Q: What does DFT-r2SCAN give for LiMn₂Rh₃ in #123?
A: The volume is 13.2 Å³/atom.

Q: What does PET-OMat-S (machine-learned potential) give for Ti substituting for Hf (15-fold site) in Hf5AlSn2 in C2/c (1 in 20)?
A: The substitution energy is 0.19 eV.

Task: estimate the HSEsol result for the (11-20) surface of Mg4SeTe3 in R3m (6.7 Å film).
Answer: ionization energy 6.23 eV

Q: What does r2SCAN+rVV10 give for Sb_Ge in Ge₂As₂Te₅ in #164 (25% Sb substitution)?
A: The lattice constant a is 4.178 Å, the lattice constant c is 16.70 Å, the mean distance from the doped site to its 6 nearest neighbours is 3.054 Å and the change in volume per atom is 2.415 %.

Q: What does DFT-r2SCAN give for a thin film exposing the (100) face of CaZn₂GaAl (approximately 10 Å in thickness, {100}-oriented with respect to the parent tetragonal axes)?
A: The work function is 4.00 eV.

Task: estimate the DFT-r2SCAN result for P_Sn (site 5 of 5) in Sn₅Ge₃Si₄ in #6 (1 out of 10).
Answer: density of states within about 0.4 eV of the Fermi level 0.169 states/eV per atom

Q: What does HSE12s give for Zn_Ga in MgZrGa₂ in #123 (1 out of 16)?
A: The density of states within about 0.4 eV of the Fermi level is 0.260 states/eV per atom.

Q: What does DFT-r2SCAN give for Nb substituting for Ti (site 1 of 2) in Ti2Ir2Co2GaAl in P-4m2 (1 in 8)?
A: The substitution energy is 0.99 eV.

Task: estimate the MACE-MPA-0 (machine-learned potential) result for Ti₂NbSn(110) surface in #63 (10.4 Å thick film).
Answer: surface energy 1.38 J/m2

Task: estimate the DFT-PBEsol result for RbNaSe(100) surface in #129 (4.8 Å thick film).
Answer: surface energy 0.27 J/m2

Q: What does DFT-HSE06 give for CsLaPbF₆ in #143?
A: The lattice constant a is 6.878 Å and the lattice constant c is 3.848 Å.

Q: What does DFT-HSE06 give for V_Zn (q = 0) (site 7 of 7) in HgZn₇SeTe₇ in #6 (relative to the pure elements, supercell of 32 atoms) (remark: doubtful: it includes the strain energy of another functional's geometry)?
A: The formation energy is 2.91 eV.

Q: What does DFT-r2SCAN give for Ba₂SrCd₆N₆ in #162?
A: The volume is 17.6 Å³/atom.

Task: estimate the DFT-HSE06 result for I_Br (next to 1 Bi) in caesium bismuth bromide perovskite (1 out of 18) (remark: doubtful: the cells may differ in a second way, such as a distortion that only some of them made, so their differences needn't come from the stated change).
Answer: computed widest gap near the Fermi level 3.220 eV and computed gap between filled and empty levels 3.220 eV
In the lab, undoped Cs3Bi2Br9 (trigonal layered perovskite derivative, P-3m1) shows an optical gap of 2.6 eV (powder, UV-vis diffuse reflectance).

Task: estimate the r2SCAN+SOC result for SrCaPd₂Ga₄Si₂ in #5.
Answer: formation energy -0.61 eV/atom

Task: estimate the DFT-PBEsol result for Al_Co in Ti₃NbRu₃Co in #38 (1 out of 4).
Answer: density of states within about 0.4 eV of the Fermi level 0.646 states/eV per atom, spin polarisation near the Fermi level 7.44 %, net spin moment of the cell 4.426 μB and largest spin moment on one atom 1.264 μB